Simulation summary

Pb2ZrHfO6 in P4mm was studied in MACE-MPA-0 (machine-learned potential), where its average volume per atom equals 14.9 Å³ per atom.
orthorhombic PTO in Amm2, No. 38 was studied in DFT (LDA), where its average volume per atom equals 11.9 Å³ per atom. In the lab, PbTiO3 (P4mm) shows a volume of 12.67 Å³/atom (158 K, diffraction).
Within PET-MAD-S 1.6 (machine-learned potential), trigonal Ti3Ta3Al2C4 in P-3m1, No. 164 is found to have an average volume per atom of 12.9 Å³ per atom.
Within MACE-MPA-0 (machine-learned potential), orthorhombic FeNiCdZn in Pmm2, No. 25 is found to have an average volume per atom of 14.5 Å³ per atom.
W3MoS6Se2 in P3m1 (+1.5% uniaxial strain along [11-20]) was studied in PBE+D3(BJ), where its average volume per atom equals 18.1 Å³ per atom.
Within MACE-MPA-0 (machine-learned potential), cubic Ag3CuI4 in P-43m, No. 215 (+1.6% equibiaxial strain in (110)) is found to have an average volume per atom of 34.8 Å³ per atom.
cubic double perovskite BYNO was studied in rev-vdW-DF2, where its average volume per atom equals 15.4 Å³ per atom. As measured, it has a volume of 14.99 Å³/atom (diffraction).
hexagonal AuAg2Sn in P-6m2, No. 187 was studied in DFT-PBEsol, where its average volume per atom equals 21.1 Å³ per atom.
monoclinic Pb4Sn3Te7 in C2/m, No. 12 (uniaxially strained by +1% along [100]) was studied in MACE-MPA-0 (machine-learned potential), where its average volume per atom equals 34.5 Å³ per atom.
Within DFT-PBE, HgCdTe2 in F-43m is found to have an average volume per atom of 36.3 Å³ per atom.
Within DFT (LDA), tetragonal PbSnO2 in P4mm, No. 99 is found to have an average volume per atom of 17.6 Å³ per atom.
orthorhombic Ti2SeS in Imm2, No. 44 (-1.5% equibiaxial strain in (100)) was studied in DFT-PBE, where its average volume per atom equals 15.8 Å³ per atom.
Within DFT-PBE, L10 TiGa in P4/mmm, No. 123 (-1.2% equibiaxial strain in (001)) is found to have an average volume per atom of 15.6 Å³ per atom.
Within PBE+D3(BJ), CdI2-type hafnium diselenide is found to have an average volume per atom of 24.2 Å³ per atom.
Within DFT (LDA), 1T-TiS2 in P-3m1 is found to have an average volume per atom of 17.2 Å³ per atom. Experimentally, TiS2 (P-3m1) has a volume of 19.14 Å³/atom (diffraction).
Within DFT-PBE, hexagonal tantalum phosphide in P-6m2, No. 187 is found to have an average volume per atom of 16.0 Å³ per atom.
Within PET-MAD-S 1.6 (machine-learned potential), trigonal Cu2InAlSe4 in P-3m1, No. 164 (uniaxially strained by +1.5% along [11-20]) is found to have an average volume per atom of 24.2 Å³ per atom.
monoclinic LaLuNb2O8 in C2, No. 5 was studied in SevenNet-l3i5 (machine-learned potential), where its average volume per atom equals 13.2 Å³ per atom.
monoclinic Sn2SiGe3N8 in Cm, No. 8 was studied in AM05, where its average volume per atom equals 11.0 Å³ per atom.
tetragonal BaAuTeF in P4/nmm, No. 129 was studied in PET-MAD-S 1.6+D3(BJ) (machine-learned potential), where its average volume per atom equals 23.8 Å³ per atom.
Within DFT-PBEsol, tetragonal Ba2SnTi3O9 in P4/mmm, No. 123 is found to have an average volume per atom of 12.3 Å³ per atom.
Within MACE-MPA-0 (machine-learned potential), GeHfO3 in Pm-3m is found to have an average volume per atom of 13.8 Å³ per atom.
rhombohedral Ge5Sn in R32, No. 155 was studied in DFT-PBE, where its average volume per atom equals 21.6 Å³ per atom.
orthorhombic sodium metastannate in Cmcm, No. 63 was studied in DFT-PBEsol, where its average volume per atom equals 14.8 Å³ per atom.
wurtzite InAs in P63mc was studied in DFT-PBEsol, where its average volume per atom equals 28.2 Å³ per atom. Experimentally, InAs (F-43m) has a volume of 27.79 Å³/atom (diffraction).
L12 PdAu3 in Pm-3m, No. 221 (uniaxially strained by -1.5% along [001]) was studied in PET-OMat-S (machine-learned potential), where its average volume per atom equals 17.2 Å³ per atom.
Within PET-OMat-S (machine-learned potential), Pt3Fe3Co2 in P-4m2 is found to have an average volume per atom of 13.2 Å³ per atom.
tetragonal Sr2RuSnO6 in P4/mmm, No. 123 was studied in vdW-DF-cx (remark: doubtful), where its average volume per atom equals 12.9 Å³ per atom.
Within DFT-PBEsol, cubic scandium dodecaboride in Fm-3m, No. 225 (-0.75% equibiaxial strain in (110)) is found to have an average volume per atom of 7.6 Å³ per atom. When unstrained ScB12 (Fm-3m) is measured, the volume is 7.80 Å³/atom (diffraction).
Within SCAN, tetragonal iridium dioxide in P42/mnm, No. 136 (uniaxially strained by +2% along [001]) is found to have an average volume per atom of 10.7 Å³ per atom. Experimentally, unstrained IrO2 (P42/mnm) has a volume of 10.68 Å³/atom (diffraction).
Within SevenNet-0 (machine-learned potential), ilmenite-type zinc metastannate in R-3, No. 148 is found to have an average volume per atom of 11.9 Å³ per atom.
trigonal Mg2CdZn3Se6 in P3m1, No. 156 (+1% equibiaxial strain in (11-20)) was studied in DFT-PBEsol, where its average volume per atom equals 24.8 Å³ per atom.